1. ordered Sc0.25Al0.75N (P-43m): DFT-PBE V/N 11.6 Å3/atom
2. MnVO4 (Cmmm): DFT-PBE V/N 9.8 Å3/atom
3. rocksalt lanthanum antimonide (Fm-3m): DFT-PBEsol V/N 33.6 Å3/atom [observed: volume 34.35 Å³/atom (diffraction)]
4. K2PdC2 (P-3m1): DFT (LDA) V/N 22.3 Å3/atom
5. NbMoS4 (P-6m2): PBE+D3(BJ) V/N 18.0 Å3/atom
6. TiPdSi2 (Pmn21): DFT-PBE V/N 14.6 Å3/atom
7. zirconium orthosilicate (ZrSiO4) (I-4m2): rigid-ion Morse (force field) (remark: doubtful: it relaxed to a cell whose proportions differ from the given one's by over 8%) V/N 11.7 Å3/atom [observed: ZrSiO4 (I41/amd): volume 10.88 Å³/atom (diffraction)]
8. Ca2Zn2S3Se (P3m1): CHGNet 0.3.0 (machine-learned potential) V/N 26.3 Å3/atom